Calculated properties

| Formula | Space group | Case | Functional | V/N [A^3/atom] | experiment |
|---|---|---|---|---|---|
| monoclinic ordered Sn0.5625Si0.4375 | Cm | +1.2% isotropic strain within the (001) plane | LDA | 26.9 | - |
| cubic magnesium germanide | - | under an applied pressure of 0.5 GPa | PBE | 21.8 | - |
| hexagonal Ir1 Ru3 | P-6m2 | - | PBE | 13.9 | - |
| beta-TiPt | - | - | SevenNet-0 (machine-learned potential) | 16.1 | volume 16.26 Å³/atom (diffraction) |
| Ge3Si3N8 | C2 | +3% biaxial strain in the (100) plane | PET-OMAD-S (machine-learned potential) | 10.7 | - |
| HfO2 | Pca21 | -0.5% uniaxial strain along [100] | PBE | 11.2 | unstrained HfO2 (P21/c): volume 11.53 Å³/atom (diffraction) |
| trigonal Co1 Fe1 Ni1 | P3m1 | - | PBEsol | 10.6 | - |
| tetragonal Cd2 Cr1 O4 | I4/mmm | - | PBE | 11.9 | - |